crystal & space group & system & theory & remark & result & experiment \\
\hline
antiperovskite InLa3O & - & - & HSE06 hybrid DFT & doubtful: it includes the strain energy of another functional's geometry & formation energy from the elements -1.56 eV per atom & - \\
cubic CoGeMn2 & F-43m, #216 & +1.5% uniaxial strain along [001], other dimensions held & PBEsol+SOC & - & DOS within ~0.2 eV of EF 1.549 states/eV per atom; maximum site-projected spin moment 2.856 μB; largest orbital moment magnitude on any atom 0.064 μB & - \\
triclinic SSbSe2Zn & P-1, #2 & - & HSE06+D3(BJ) & without LO-TO splitting & ω_max(Γ) 385 cm-1 & - \\
orthorhombic Cd2MgSeTe2 & Imm2, #44 & - & r2SCAN meta-GGA & - & cell volume per atom 32.3 Å³/atom & - \\
orthorhombic ordered W0.75Mo0.25 & Cmmm, #65 & - & HISS & - & DOS within ~0.2 eV of EF 0.297 states/eV per atom; avg. Fermi velocity vF 8.718 10⁵ m/s & - \\
tetragonal InSc4Te4Y3 & I4mm, #107 & - & r2SCAN meta-GGA & - & cell volume per atom 25.7 Å³/atom & - \\
tetragonal Nb5Ru3 & P4/mmm, #123 & - & MACE-MPA-0 (machine-learned potential) & doubtful: the cell is unstable against strain in DFT & elastic constant C44 48.89 GPa; νH 0.407; longitudinal sound velocity vl (polycrystalline) 5.337 km/s; polycrystalline transverse sound velocity 2.117 km/s; Debye temperature derived from elastic moduli 280.7 K & - \\
tetragonal CrGeZr & I4/mmm, #139 & - & HSE06 hybrid DFT & - & DOS within ~0.4 eV of EF 0.361 states/eV per atom & - \\
rhombohedral AuH2Rb & R-3m, #166 & - & r2SCAN meta-GGA & - & theoretical smallest valence-to-conduction band gap at the same k-point 3.722 eV & - \\
rhombohedral BiBrCaSr & R3m, #160 & - & DFT (PBEsol) & - & CBM effective mass 0.14 m_e & - \\
Sn4AsSbBr2 & P2/m & on the lattice of Pb4AsSbBr2 & PET-OMat-S (machine-learned potential) & - & lowest zone-center optical phonon frequency (negative if imaginary) -39.59 cm-1 & - \\
tetragonal FeI4K & P-4, #81 & - & PBEsol+U & - & magnetic moment per atom 0.00 μB/atom & - \\
Sr2GeO4 & Ama2 & -1% biaxial strain in the (010) plane & r²SCAN+D3(BJ) & - & average electronic part of the relative permittivity 3.174; zero-frequency electronic refractive index (directional average) 1.782 & - \\
monoclinic AsGePb3Sb3Sr2 & Cm, #8 & - & MACE-MPA-0 (machine-learned potential) & - & bulk modulus B 30 GPa & - \\
BaZnO2 & Cmcm & - & mBEEF & - & cell volume per atom 15.8 Å³/atom & BaZnO2 (P3121): volume 17.00 Å³/atom (diffraction) \\
SnGe7C4 & P3m1 & +1% uniaxial strain along [11-20], other dimensions held & LAK & - & DOS within ~0.4 eV of EF 0.125 states/eV per atom & - \\